First-principles data

- 1T-TiSe2, +1.5% uniaxial strain along [11-20]: r2SCAN+D3(BJ) calculated energy gap 0.00 eV; vs lab value: unstrained TiSe2 (P-3m1): band gap = 0.07 eV
- Fe3SnS2 [P63/mmc]: rVV10 formation energy from the elements 0.02 eV/atom
- MgPb4SSe4 [I4/m], +0.5% biaxial strain in the (001) plane: SG4 orientationally averaged effective hole mass (harmonic average) 0.182 m₀, strain energy 0.574 meV/atom, average of the two in-plane principal stresses (tension taken as positive) 0.729 GPa
- C50H60N4S2 [P-1]: PET-OMat-S+D3(BJ) (machine-learned potential) average volume per atom 9.1 Å³/atom; vs lab value: volume = 9.71 Å³/atom (293 K, diffraction)
- PtPd6Cd [P4/mmm]: r2SCAN meta-GGA electronic density of states near the Fermi level (within about 0.2 eV) 1.503 states/eV per atom
- Zr3Si5C8 [P3m1]: PET-OMat-S (machine-learned potential) arithmetic mean of the Voigt and Reuss shear moduli 59.91 GPa, Hill Young's modulus EH 160.4 GPa, C11 291.6 GPa, C12 87.85 GPa, C13 99.61 GPa, C33 333.7 GPa
- B6As5Sb [Pm], -2% biaxial strain in the (100) plane: sX-LDA calculated energy gap 0.96 eV
- Ta2VSnSe8 [P3m1], -3% uniaxial strain along [11-20]: DFT-LDA magnetic moment 0.08 Bohr magnetons per atom
- Al2Co3 [R-3m]: r2SCAN meta-GGA formation energy from the elements -0.35 eV/atom
- C17H22B10 [P-1]: r2SCAN+D3(BJ) (remark: doubtful: the cell isn't fully relaxed; without LO-TO splitting) highest phonon wavenumber at q = 0 (without LO–TO splitting) 3213 cm-1
- BaCaSn2O6 [R32]: DFT (PBEsol) conduction-band effective mass 0.34 m₀
- Bi5SiS4 [I4/m]: rMS-RPBEl electronic density of states near the Fermi level (within about 0.2 eV) 0.582 states/eV per atom
- In3AlSb4 [Pmm2]: r2SCAN+rVV10 (remark: doubtful: it includes the strain energy of another functional's geometry) energy per atom referenced to the I-42m atomic arrangement 2.804 meV/atom
- Mg3RuPd2InPb2 [Amm2]: DFT (PBEsol) electronic density of states near the Fermi level (within about 0.2 eV) 0.453 states/eV per atom, arithmetic mean of the Voigt and Reuss shear moduli 28.34 GPa, Hill Young's modulus EH 76.83 GPa, νH 0.355, longitudinal wave speed cL in a polycrystal 3.776 km/s, polycrystalline shear wave velocity 1.788 km/s
- CrB-type MnB, -1.6% biaxial strain in the (010) plane: PBEsol+DMFT largest lasting magnetic moment of any d shell in the paramagnetic regime 0.987 Bohr magnetons, largest instantaneous d-electron local moment 2.106 Bohr magnetons, QP mass enhancement 2.402
- C2H6Cd [P21/c], at 2 GPa: r2SCAN+D3(BJ) average volume per atom 8.8 Å³/atom; vs lab value: C2H6Cd (P21/c) at ambient pressure: volume = 11.16 Å³/atom (150 K, diffraction)